Benchmark for C6H8N2O (P21/c)

Volume
- calculated, r²SCAN+rVV10: 8.74 Å³/atom
- lab: 9.36 Å³/atom (297 K, diffraction)